First-principles data

DFT-PBEsol gives CoRhCrMn (space group P4/nmm) ((1+1) SL) an average DOS within approximately ±0.4 eV of the Fermi level of 0.944 states/eV per atom, a spin polarization around the Fermi energy of 63.66 % and a maximum local spin moment of 3.241 μB.
DFT-PBEsol predicts that W$_2$Ta$_2$GeSi$_7$ (space group Imm2) ((1+1) SL) has an average DOS within approximately ±0.4 eV of the Fermi level of 0.245 states/eV per atom.
WC predicts that TaNbSb4 (space group P2/m) (1 + 1 superlattice) has an average DOS within approximately ±0.4 eV of the Fermi level of 0.223 states/eV per atom.
DFT (LDA) gives HfZr (space group P-6m2) (1 + 1 superlattice) an average DOS within approximately ±0.4 eV of the Fermi level of 1.041 states/eV per atom, an intraband plasma frequency ω$_p$ (isotropic average) of 3.781 eV, an in-plane Drude plasma frequency of 3.842 eV, an intraband plasma energy for polarisation parallel to the c axis of 3.655 eV, an orientationally averaged ρλ figure of merit of 15.17 10⁻¹⁶ Ω m² and a ρ$_{0λ}$ within the basal plane of 16.00 10⁻¹⁶ Ω m².
DFT-PBE gives AuSb$_4$ (space group Ccce) (remark: doubtful) an average DOS within approximately ±0.4 eV of the Fermi level of 0.473 states/eV per atom.
LAK gives Ni$_2$PdFe (space group Pmm2) an average DOS within approximately ±0.4 eV of the Fermi level of 0.559 states/eV per atom, a spin polarization around the Fermi energy of -57.91 % and a maximum local spin moment of 3.397 μB.
DFT-PBE predicts that VTi$_2$ZrGe$_4$ (space group Pmmm) has an average DOS within approximately ±0.4 eV of the Fermi level of 0.633 states/eV per atom.
WC predicts that NbTaN$_2$ (space group Pmma) has an average DOS within approximately ±0.4 eV of the Fermi level of 0.189 states/eV per atom.
DFT-PBE gives CoNiSi4 (space group P4/mmm) an average DOS within approximately ±0.4 eV of the Fermi level of 0.189 states/eV per atom.
DFT (r2SCAN) gives WZrSSe$_3$ (space group P$\bar{3}$m1) ((2+2) SL) an average DOS within approximately ±0.4 eV of the Fermi level of 0.204 states/eV per atom.
DFT-PBE gives TaNbCN (space group P3) (2 + 2 superlattice) an average DOS within approximately ±0.4 eV of the Fermi level of 0.325 states/eV per atom.
AM05 gives V$_2$NbHfTa$_2$C$_4$ (space group Pm) ((1+1) SL) an average DOS within approximately ±0.4 eV of the Fermi level of 0.338 states/eV per atom.
As measured, Ti (P63/mmc) has a plasma energy of 2.52 eV (Drude fit by eye to infrared optical constants). DFT-PBEsol predicts that hcp titanium has an average DOS within approximately ±0.4 eV of the Fermi level of 1.207 states/eV per atom, an intraband plasma frequency ω$_p$ (isotropic average) of 3.952 eV, an in-plane Drude plasma frequency of 3.900 eV, an intraband plasma energy for polarisation parallel to the c axis of 4.055 eV, an orientationally averaged ρλ figure of merit of 11.34 10⁻¹⁶ Ω m² and a ρ$_{0λ}$ within the basal plane of 12.45 10⁻¹⁶ Ω m².
optB88-vdW predicts that MoZr$_2$HfC$_2$N$_2$ (space group Pm) ((2+2) SL) has an average DOS within approximately ±0.4 eV of the Fermi level of 0.418 states/eV per atom.
DFT-PBEsol predicts that NiFeB$_2$ (space group P2$_1$/c) ((2+2) SL) (remark: doubtful) has an average DOS within approximately ±0.4 eV of the Fermi level of 0.478 states/eV per atom.
DFT-PBEsol predicts that Cd4MgZnN4 (space group P4/mmm) (1 + 1 superlattice) has an average DOS within approximately ±0.4 eV of the Fermi level of 0.179 states/eV per atom.
rSCAN gives CoIr (space group R-3m) (1 + 1 superlattice) (remark: not the ground state) an average DOS within approximately ±0.4 eV of the Fermi level of 1.103 states/eV per atom, a spin polarization around the Fermi energy of -43.88 % and a maximum local spin moment of 2.078 μB.
DFT (LDA) gives SnZrS$_2$TeSe (space group P3m1) ((1+1) SL) an average DOS within approximately ±0.4 eV of the Fermi level of 0.278 states/eV per atom.
vdW-DF-cx predicts that Hf$_4$CN$_3$ (space group C2/m) has an average DOS within approximately ±0.4 eV of the Fermi level of 0.258 states/eV per atom.
DFT-PBEsol gives Si$_6$GeCSn$_4$ (space group Pc) ((2+2) SL) an average DOS within approximately ±0.4 eV of the Fermi level of 0.257 states/eV per atom.
DFT-PBE predicts that Sb$_3$AlAs$_2$P$_2$ (space group Pm) ((2+2) SL) has an average DOS within approximately ±0.4 eV of the Fermi level of 0.248 states/eV per atom.
DFT (r2SCAN) gives rock-salt TiN (space group Fm-3m) an average DOS within approximately ±0.4 eV of the Fermi level of 0.412 states/eV per atom.
PBE+D3(BJ) gives InAlB$_2$Sb$_4$ (space group P$\bar{4}$m2) ((2+2) SL) an average DOS within approximately ±0.4 eV of the Fermi level of 0.123 states/eV per atom.
DFT-PBE gives NbYBe$_2$SiGe (space group P3m1) ((1+1) SL) an average DOS within approximately ±0.4 eV of the Fermi level of 0.247 states/eV per atom.